Computed values

| Formula | Symmetry | Case | Method | Remark | Calculated bandgap [eV] | experiment |
|---|---|---|---|---|---|---|
| La7In | Fm-3m | +1.5% uniaxial strain along [110] | DFT-HSE06 | - | 0.00 | - |
| Ge₅Mo₃Si | C2 | - | HISS | - | 0.49 | - |
| NbPtSe₆Ti | P3m1 | - | HSE06+D3(BJ) | - | 0.00 | - |
| Al₅As₃InSb₃ | P3m1 | - | rMGGAC | - | 1.52 | - |
| pyrite-type GeN2 | Pa-3 | at 20 GPa | DD-r2SCANH | - | 4.94 | - |
| Ag₂GeSe₄Zn | I4̄2m | - | AM05 | - | 0.00 | - |
| Ge₈S₃SeTe₄ | R3̄m | - | r2SCANh | - | 0.58 | - |
| Ba₂IrO₄ | I4/mmm | (110)-plane biaxial strain: -1% | DFT-PBEsol | - | 0.00 | Ba2IrO4 (I4/mmm): band gap 0.11 eV (film, 295 K, optical absorption edge) |
| Rb₄Sb₂Zn | R3̄m | in the K₄ZnSb₂ lattice | DFT-HSE06 | - | 1.55 | - |
| AlMoZn₂ | P4/mmm | strained +4.5% in shear between [100] and [001] | PBEsol+DMFT | - | 0.00 | - |
| Al3BP2As2 | Pmm2 | - | DFT-PBEsol | - | 0.55 | - |
| As₄B₄GaSb | Imm2 | - | HISS | - | 0.98 | - |
| Cu₂W | P6/mmm | in the TiCu₂ lattice | DFT-HSE06 | - | 0.00 | - |
| CdPbSSe | P3m1 | in the PbHgSSe lattice | DFT-PBEsol | - | 1.18 | - |
| CdHgMgS₃ | Imm2 | - | DFT (LDA) | - | 0.85 | - |
| Al₂Na₂P₂S | C2/m | - | LAK | - | 2.79 | - |
| NiTe2 | Pa-3 | - | OFR2 | - | 0.00 | NiTe2 (P-3m1): band gap 0 eV (a metal, no gap) |
| BaSr2Pb3Se5S | P1 | - | DFT-PBEsol | - | 1.43 | - |
| AuIn₂Pd | P3̄m1 | (0001)-plane biaxial strain: -1.5% | HSE12 | - | 0.00 | - |
| ZnGaAsS | R3m | +0.75% biaxial strain in the (0001) plane | DFT-HSE06 | - | 1.93 | - |
| Al₃Ga₃InP₄Sb₃ | Cm | (001)-plane biaxial strain: -3% | DFT-HSE06 | - | 0.83 | - |
| BiLaNa₂S₃Te | Pm | - | rVV10 | - | 1.76 | - |
| Cs₂InTe₂Tl | Pm | 1/1 SL | r2SCAN0 | - | 2.45 | - |
| Ca2MgCrO6 | I4/m | - | M06-SX | - | 1.97 | - |
| Ba₂Bi₂Ca | P3̄m1 | - | DFT-PBEsol | doubtful: the gap is so narrow that the bands may be crossed or inverted | 0.07 | - |
| Lu₂O₇Pb₂ | Fd3̄m | in the Lu₂Sn₂O₇ lattice | DFT-r2SCAN | - | 1.73 | - |
| C₃Ti₂Zr | Immm | in the Ti₂VC₃ lattice | HISS | - | 0.00 | - |
| MgNiCuZn | F-43m | - | TM | - | 0.00 | - |
| GeTiZr | Ima2 | - | DFT-HSE06 | - | 0.00 | - |
| AlMg₂NaS₄ | I4̄2m | - | DFT-HSE06 | - | 4.48 | - |
| ClISr | P4/nmm | in the SrBrI lattice | GW (G₀W₀@HSE06) | - | 6.07 | - |
| AlB₃P₄ | R3m | - | DFT-r2SCAN | doubtful: the gap is so narrow that the bands may be crossed or inverted | 0.14 | - |